Calculated properties

[r2SCAN meta-GGA] NbPdTa (space group P4/nmm), biaxial ε_∥ = -3%, (001) plane: (001) out-of-plane strain = 3.628 %
[HSE12s+SOC] S3Sn2Te5Ti2 (space group P3m1): calculated bandgap energy = 0.00 eV
[HSE12s] CrMo8 (space group I4/mmm), biaxial ε_∥ = -2%, (001) plane: calculated bandgap energy = 0.00 eV
[r2SCAN meta-GGA] CoGeMo2 (space group F-43m), using the Fe2CoGe cell parameters: net magnetic moment μ = 0.22 μ_B/atom
[DFT (PBEsol)] Ge2Pb2Si (space group Cm), uniaxial strain ε = -2% along [100] (remark: doubtful: the average over energy may be far from the value at the Fermi level itself, and can even change the other way): electronic DOS in a window of about ±0.2 eV centered on the Fermi energy = 0.166 states/eV per atom
[PET-MAD-S 1.6 (machine-learned potential)] CGe2Si5 (space group P3m1), at a pressure of 3 GPa: volume per atom = 17.6 Å³ per atom
[r2SCAN meta-GGA] Rh7Sn3 (space group C2/m), uniaxial strain ε = -1.5% along [010]: volume per atom = 15.5 Å³ per atom
[r2SCAN meta-GGA] CoLa2O4 (space group Cmce), ferromagnetic configuration: electronic DOS in a window of about ±0.4 eV centered on the Fermi energy = 0.182 states/eV per atom, spin polarisation near the Fermi level = -61.54 %, largest local spin magnetic moment μ_spin = 2.070 μB [observed: CoLa2O4 (Cmce): ordered moment = 2.9 μB (for Co)]
[r2SCAN+rVV10] Cr2Ge2Y (space group I4/mmm), at a pressure of 7.5 GPa: net magnetic moment μ = 0.00 μ_B/atom
[DFT-LDA] CuMnZr2 (space group Immm), biaxial ε_∥ = +3%, (001) plane: electronic DOS in a window of about ±0.4 eV centered on the Fermi energy = 0.989 states/eV per atom
[r2SCAN meta-GGA] Al13C2 (space group R-3m): volume per atom = 20.7 Å³ per atom
[MEAM (force field)] CoCu (space group R-3m): K_0 = 197 GPa
[PET-OMat-S (machine-learned potential)] CdMnPdTi (space group Pmmm) (remark: doubtful: it relaxed to a cell whose proportions differ from the given one's by over 8%): formation energy from the elements = -0.13 eV per atom
[r2SCAN meta-GGA] BaRuO3 (space group P63mc), +3% biaxial strain in the (10-10) plane: volume per atom = 15.2 Å³ per atom [observed: unstrained BaRuO3 (R-3m): volume = 13.78 Å³/atom (diffraction)]
[DFT (PBEsol)] AsMgPb2Sb (space group Cmc2_1): volume per atom = 28.3 Å³ per atom
[MACE-MPA-0 (machine-learned potential)] SnSe (tin selenide) (space group Imm2) (remark: doubtful: it includes the strain energy of another functional's geometry): formation energy from the elements = -0.44 eV per atom [observed: SnSe (Pnma): formation enthalpy = -21.7 kcal/mol, or -0.471 eV/atom (298 K, hot-zone calorimetry)]
[r2SCAN+D3(BJ)-ATM] Li4Na2O6U (space group P-3m1): volume per atom = 12.9 Å³ per atom
[HISS] AgCu2Sn4 (space group R-3m): calculated bandgap energy = 0.00 eV
[r2SCAN+SOC] CoPtTi6 (space group I4/mmm), biaxial ε_∥ = +1%, (001) plane (remark: doubtful: the average over energy may be far from the value at the Fermi level itself, and can even change the other way): electronic DOS in a window of about ±0.2 eV centered on the Fermi energy = 1.198 states/eV per atom
[rev-vdW-DF2] BiGaSe (space group R-3m): volume per atom = 26.0 Å³ per atom
[r2SCANh] Cl2HgSSb2Se (space group Cm): calculated minimum vertical band gap = 1.405 eV, median of the energy distribution of optical transitions = 4.154 eV
[PBEsol+DMFT] BaCo2Si (space group Pmmn): maximum dynamically screened moment of a d shell in the paramagnetic state = 0.686 μB, highest instantaneous on-site magnetic moment of the d electrons = 1.484 μB, mass enhancement m*/m = 2.247
[Stillinger-Weber (force field)] HgS2Zn (space group P6_3mc): modulus of rigidity (Hill average) = 28.25 GPa, modulus of elasticity (Hill average) = 76.45 GPa, elastic stiffness coefficient c11 = 130.2 GPa, elastic stiffness coefficient c12 = 67.43 GPa, elastic stiffness coefficient c13 = 63.92 GPa, elastic stiffness coefficient c33 = 130.1 GPa
[PET-OMat-S (machine-learned potential)] Al2NbRhRu2 (space group P4mm): elastic stiffness coefficient c44 = 90.62 GPa, polycrystalline Poisson's ratio ν (Hill average) = 0.313, polycrystalline longitudinal elastic wave velocity v_l = 5.995 km s⁻¹, v_t (polycrystal) = 3.126 km s⁻¹, Debye temperature derived from elastic moduli = 426.9 K